DFT results

Compound; Space group; System; Theory; Remark; Result; lab value
half-Heusler TaFeSb; -; -; WC; -; calculated band gap 0.83 eV; band gap 0.53 eV (room-temperature FTIR reflectance)
epsilon-FeSi-type NiSi(001) surface; -; 8.9 Å thick; DFT-LDA; -; work function 4.82 eV; NiSi (Pnma): work function 4.84 eV
γ-Ba4Ta2O9; P6_3/m, no. 176; Nb at the Ta position, 1 in every 4 substituted; r²SCAN; -; substitution energy 0.64 eV; -
monoclinic GeSi2O6; C2, no. 5; neutral Ge vacancy, 36-atom supercell, referenced to the pure elements; SevenNet-0 (machine-learned potential); -; defect formation energy 12.51 eV; -
monoclinic FeNiSb2S2; Pm, no. 6; neutral Fe vacancy, 24-atom supercell, referenced to the pure elements; GGA-PBE; doubtful; defect formation energy 0.90 eV; -
trigonal B3As2Sb; P3m1, no. 156; Sn at the As position (site 1 of 2), 1 in every 8 substituted; PBEsol+D3(BJ); -; "calculated widest gap near the Fermi level 0.622 eV; calculated gap between filled and empty levels 0.000 eV"; -
Mg3Zn2O5; I4/mmm; (110) surface, 8.5 Å film; rigid-ion Morse (force field); -; surface energy 1.06 J/m²; -
orthorhombic RuNiGe2(100) surface; Pmn2_1, no. 31; 9.4 Å thick; DFT-LDA; -; calculated band gap 0.00 eV; -